Computed values

| compound | space group | system | method | remark | result | expt. |
|---|---|---|---|---|---|---|
| ordered Zr<sub>0.5</sub>Ti<sub>0.5</sub>Ge | P2/m, no. 10 | - | HSE06 hybrid DFT | without LO-TO splitting | top zone-centre optical mode 276 cm-1 | - |
| Mg2Zn2S3Se | P3m1 | - | HSE06 hybrid DFT | - | theoretical bandgap 2.96 eV | - |
| HfBC | P63/mmc | - | DFT (PBEsol) | without LO-TO splitting | top zone-centre optical mode 846 cm-1 | - |
| ordered CdS<sub>0.5</sub>Se<sub>0.5</sub> | P-4m2, no. 115 | - | B3LYP | - | theoretical minimum direct band gap 1.904 eV | - |
| vanadium disulfide | R-3m, no. 166 | biaxially strained by +1.6% in the (0001) plane | rVV10 | without LO-TO splitting | top zone-centre optical mode 390 cm-1 | unstrained VS2 (P-3m1): highest zone-centre phonon 390 cm⁻¹ (powder, 5 K, far-infrared absorption in a CsI pellet) |
| MgBeZn<sub>2</sub>S<sub>4</sub> | R3m, no. 160 | - | PET-OMAD-S (machine-learned potential) | without LO-TO splitting | top zone-centre optical mode 597 cm-1 | - |
| CuCd<sub>2</sub>GaS<sub>4</sub> | I-4, no. 82 | - | PBEsol+U | - | theoretical minimum direct band gap 1.050 eV | - |
| ZrTaSe<sub>3</sub>Te | P3m1, no. 156 | at a pressure of 4 GPa | MS-B86bl | - | electronic DOS in a window of about ±0.2 eV centered on the Fermi energy 0.686 states/eV per atom | - |